rhombohedral Ca6CrRuN6 (R3) by DFT-r2SCAN → formation enthalpy -1.0 eV per atom
NiIr2Ge6 (P4/mbm), (001) surface by RPA, on RPBE's structures → CO adsorption energy (RPA) -1.03 eV
tetragonal Hf2GaAl (P4/mmm) by DFT-r2SCAN → formation enthalpy -0.4 eV per atom
orthorhombic Pb2HfO6 (Pbcn) by DFT-r2SCAN → crystal density 9.63 g/cc, signed distance to the hull of all other phases (positive above) 17 meV per atom, atomisation energy per atom 5.12 eV per atom
monoclinic LiVMoO6 (C2/m) by r2SCAN+rVV10 → cell volume per atom 12 Å^3/atom
trigonal CsAlMo2O8 (cesium aluminum molybdate) (P-3m1) by r2SCAN+rVV10 → computed E_gap 4.4 eV
(001)-oriented tetragonal Ba2FeO4 surface (I4/mmm) by DFT-r2SCAN → surface energy σ 0.4 J m-2
MgGe3Se6 (R3) by DFT-HSE06 → computed E_gap 0.6 eV
orthorhombic Ta3P4 (Imm2) by DFT-r2SCAN → cell volume per atom 16 Å^3/atom
hexagonal Ca3PdAu2Sn3 (P-62m) by r2SCAN+rVV10 → elastic shear modulus 33 GPa, Young modulus 85 GPa
Cu2CdO4 (P2/c) by DFT-r2SCAN → formation enthalpy -0.8 eV per atom
CsAlO(TeO3) (Pnma), neutral O vacancy by DFT-r2SCAN → total magnetic moment change ΔM upon vacancy formation 0.00 μB
tetragonal LiAlTiO4 (P4_122) by DFT-r2SCAN → cell volume per atom 10 Å^3/atom
tetragonal Rb2CoAs2O7 (P-42_1m), neutral O vacancy defect, O-rich regime by r2SCAN+U → defect formation energy 2.1 eV
cubic BaGe2 (barium digermanide) (P4_332) by DFT-r2SCAN → cell volume per atom 28 Å^3/atom [expt.: BaGe2 (I41/amd): volume = 27.76 Å³/atom (diffraction)]
hexagonal Nb5N6 (P6_3/mcm) by DFT-r2SCAN → bulk modulus B 288 GPa
rhombohedral Sc2O3 (scandia) (R-3c) by DFT-r2SCAN → average surface energy of the equilibrium crystal shape 1.48 J m-2, area fraction of the dominant facet family in the Wulff shape 56 %, ECS flatness 1, equilibrium crystal shape (ECS) elongation 1.04, degree of sphericity of the equilibrium crystal habit 0.93, 5 nm particle formation energy -3.681 eV per atom
(100)-oriented monoclinic CsLiO surface (P2_1/c) by r2SCAN+rVV10 → depth of the valence band maximum below the vacuum level in semilocal DFT 2.04 eV, semilocal EA -1.19 eV
orthorhombic Ti3TaAl8 (Imm2) by DFT-r2SCAN → bulk modulus B 125 GPa
GeTe2 (I-42d), neutral Ge vacancy, Ge-rich by r2SCAN+rVV10 → defect formation energy 1.1 eV
YCuO2 (C2/m) by r2SCAN+U → average surface energy of the equilibrium crystal shape 0.77 J m-2, area fraction of the dominant facet family in the Wulff shape 38 %, ECS flatness 1.1, equilibrium crystal shape (ECS) elongation 1.4, degree of sphericity of the equilibrium crystal habit 0.83, 5 nm particle formation energy -2.528 eV per atom
tetragonal SrPdSe (I4/mmm) by DFT-r2SCAN → cell volume per atom 29 Å^3/atom
orthorhombic ErAgSe2 (P2_12_12_1) by DFT-r2SCAN → formation enthalpy -1.4 eV per atom
(100)-oriented orthorhombic Sc3Ni surface (Pnma), non-spin-polarized by DFT-r2SCAN → surface energy σ 1.4 J m-2